DFT results

We ran MS-B86bl on Ta2Nb5 (space group I4/mmm) and found that its DOS near EF (about ±0.2 eV) is 1.453 states/eV per atom.
When Mg3Cu3P4 (space group P-43m) is calculated with r²SCAN+D3(BJ), the DOS near EF (about ±0.2 eV) is 0.502 states/eV per atom.
When FeIr3Ni2 (space group Cmmm) is calculated with DFT-PBEsol, the DOS near EF (about ±0.2 eV) is 1.129 states/eV per atom, the near-EF spin polarization is 0.78 %, the Hill shear modulus is 153.7 GPa, the Young's modulus E in the Hill approximation is 393.0 GPa, the largest on-site spin moment is 2.205 μ_B and the VRH Poisson's ratio is 0.278.
We ran DFT-PBEsol on Co8NiAg (space group P3m1) (+2% biaxial strain in the (11-20) plane) and found that its DOS near EF (about ±0.2 eV) is 0.832 states/eV per atom, its near-EF spin polarization is -62.30 %, its largest on-site spin moment is 1.686 μ_B, its strain energy is 9.713 meV atom⁻¹ and its mean in-plane stress (negative in compression) is 7.055 GPa.
When GaAl3AsSb3 (space group P3m1) is calculated with DFT (LDA), the DOS near EF (about ±0.2 eV) is 0.039 states/eV per atom.
We ran r²SCAN+D3(BJ) on La2AsBr2 (space group P-3m1) and found that its DOS near EF (about ±0.2 eV) is 0.351 states/eV per atom.
We ran DFT-PBEsol on nickel (Ni) (+0.75% uniaxial strain along [111]) and found that its DOS near EF (about ±0.2 eV) is 1.690 states/eV per atom, its mean Fermi velocity ⟨vF⟩ is 2.789 10⁵ m/s, its near-EF spin polarization is -80.06 %, its largest on-site spin moment is 0.607 μ_B, its strain energy is 0.601 meV atom⁻¹ and its applied uniaxial stress (σ > 0 for tension) is 2.602 GPa. As measured, unstrained Ni (Fm-3m) has an ordered moment of 0.62 μB (for Ni, neutron scattering).
When AgMnSe2 (space group R3m) is calculated with r²SCAN+SOC, the DOS near EF (about ±0.2 eV) is 0.333 states/eV per atom, the largest on-site spin moment is 3.934 μ_B and the maximum absolute site-resolved orbital moment m_orb is 0.019 μ_B.
When Ga2B3NAs4 (space group R3m) (on the lattice of Ga2B3NP4) is calculated with DFT (r2SCAN), the DOS near EF (about ±0.2 eV) is 0.090 states/eV per atom.
When AlB2-type uranium disilicide is calculated with DFT-PBEsol, the DOS near EF (about ±0.2 eV) is 1.828 states/eV per atom, the mean Fermi velocity ⟨vF⟩ is 1.738 10⁵ m/s, the near-EF spin polarization is 43.44 % and the largest on-site spin moment is 1.272 μ_B.
We ran WC on Nb3Cr2 (space group P4/mmm) and found that its DOS near EF (about ±0.2 eV) is 0.986 states/eV per atom.
We ran DFT (r2SCAN) on post-perovskite Fe2O3 (space group Cmcm) (-1.6% biaxial strain in the (001) plane) and found that its DOS near EF (about ±0.2 eV) is 0.285 states/eV per atom, its near-EF spin polarization is 60.89 %, its largest on-site spin moment is 4.101 μ_B, its strain energy is 5.471 meV atom⁻¹ and its mean in-plane stress (negative in compression) is -5.337 GPa. When unstrained Fe2O3 (R-3c) is measured, the ordered moment is 4.22 μB (for Fe).
When Hf3TiN2 (space group Amm2) is calculated with DFT (r2SCAN), the DOS near EF (about ±0.2 eV) is 0.416 states/eV per atom.
We ran WC on BaHg2P2 (space group P-3m1) and found that its DOS near EF (about ±0.2 eV) is 0.070 states/eV per atom.
When TiCoCu (space group I4mm) (+1.6% biaxial strain in the (001) plane) is calculated with DFT-PBEsol, the DOS near EF (about ±0.2 eV) is 0.798 states/eV per atom, the mean Fermi velocity ⟨vF⟩ is 2.034 10⁵ m/s, the near-EF spin polarization is -14.76 %, the largest on-site spin moment is 0.506 μ_B, the strain energy is 4.568 meV atom⁻¹ and the mean in-plane stress (negative in compression) is 3.892 GPa.
We ran DFT-PBEsol on diindium sulfide (In2S) (space group C2/m) and found that its DOS near EF (about ±0.2 eV) is 0.220 states/eV per atom.